DFT results

rhombohedral intermetallic Li4CaHgSn2 (space group R-3m) by MACE-MPA-0 (machine-learned potential) => average volume per atom 21.0 A^3/atom
orthorhombic Gd2Ni17Si9 (gadolinium nickel silicide) (space group Fmmm) by PBE+U => average volume per atom 12.4 A^3/atom
orthorhombic In2Al2AsSb3 (space group Imm2), at 0.5 GPa by PET-OMat-S (machine-learned potential) => average volume per atom 25.8 A^3/atom
tetragonal K2Cu2SeTe (space group P4mm) by PET-OMAD-S (machine-learned potential) => average volume per atom 24.2 A^3/atom
TiFeSb (space group F-43m) by PBEsol => average volume per atom 16.9 A^3/atom
monoclinic ZrSnHf2Si2O12 (space group C2), -3% uniaxial strain along [010] by LDA => average volume per atom 19.8 A^3/atom
NiO (space group Fm-3m) by r²SCAN (remark: not the ground state) => average volume per atom 9.2 A^3/atom [measured: volume = 9.08 Å³/atom (diffraction)]
monoclinic WO3 (space group P21/c) by BLYP (remark: doubtful) => average volume per atom 14.7 A^3/atom [measured: volume = 13.22 Å³/atom (diffraction)]
In4AlAs2Sb3 (space group R3m) by PBEsol => average volume per atom 30.9 A^3/atom
monoclinic GaAlSb2 (gallium aluminum antimonide) (space group Cm), +1% biaxial strain in the (001) plane by AM05 => average volume per atom 23.1 A^3/atom
tetragonal Sr2HfTaO6 (strontium hafnium tantalum oxide) (space group P4/mmm) by PBE => average volume per atom 13.8 A^3/atom
trigonal Zn4S3Se (space group P3m1), at 4.5 GPa by Stillinger-Weber (force field) => average volume per atom 19.7 A^3/atom
trigonal In2GaAlN4 (indium gallium aluminum nitride) (space group P3m1) by PBE => average volume per atom 13.6 A^3/atom
rhombohedral MgZnO2 (magnesium zinc oxide) (space group R-3m) by CHGNet 0.3.0 (machine-learned potential) => average volume per atom 9.9 A^3/atom
tetragonal Cs2Pb2Cl3Br3 (space group P-4m2), at 1 GPa by PBEsol => average volume per atom 36.6 A^3/atom
tetragonal NaAuB2Te4 (space group I422) by PET-OMat-S (machine-learned potential) => average volume per atom 23.5 A^3/atom
monoclinic NiP2SnSe6 (space group C2) by rev-vdW-DF2 => average volume per atom 24.2 A^3/atom
orthorhombic Zn2CdWO6 (zinc cadmium tungsten oxide) (space group Imm2) by r²SCAN => average volume per atom 15.0 A^3/atom
tetragonal TaGe2 (tantalum germanide) (space group I4/mmm), at 3 GPa by PET-OMAD-S (machine-learned potential) => average volume per atom 15.6 A^3/atom [measured: TaGe2 (P6222) at ambient pressure: volume = 15.79 Å³/atom (diffraction)]
orthorhombic Ta2WCN2 (space group Amm2), +1.6% biaxial strain in the (100) plane by PBE => average volume per atom 11.1 A^3/atom
orthorhombic HfTiO4 (hafnium titanium oxide) (space group Pmmn) by PBE+U => average volume per atom 10.8 A^3/atom
WSTe (space group R3m), +1% biaxial strain in the (0001) plane by PET-OMat-S+D3(BJ) (machine-learned potential) => average volume per atom 21.0 A^3/atom
orthorhombic Ga4NPAs2 (space group Pmm2) by LDA => average volume per atom 20.8 A^3/atom
trigonal Y2InN3 (yttrium indium nitride) (space group P-3m1), at 5 GPa by r²SCAN => average volume per atom 13.6 A^3/atom
B3 AlP, +2.25% biaxial strain in the (001) plane by r²SCAN => average volume per atom 21.0 A^3/atom
rhombohedral BaSrNI (space group R3m) by PBEsol => average volume per atom 28.5 A^3/atom
rhombohedral InGaSSe (space group R3m), -1.5% uniaxial strain along [11-20] by r2SCAN+D3(BJ) => average volume per atom 25.2 A^3/atom
tetragonal HfZrGe2O8 (space group I-4) by LDA => average volume per atom 10.1 A^3/atom
tetragonal K2Zn6O7 (potassium zinc oxide) (space group P42/mnm), +0.75% biaxial strain in the (100) plane by PBEsol => average volume per atom 13.1 A^3/atom [measured: unstrained K2Zn6O7 (P42nm): volume = 13.20 Å³/atom (diffraction)]
hexagonal HCdSeCl (space group P63mc) by PBE => average volume per atom 24.5 A^3/atom
tetragonal BaPbSn2O6 (barium lead tin oxide) (space group I4mm) by PBEsol => average volume per atom 14.0 A^3/atom
tetragonal Pt2BC2 (space group I4/mmm) by r²SCAN => average volume per atom 10.6 A^3/atom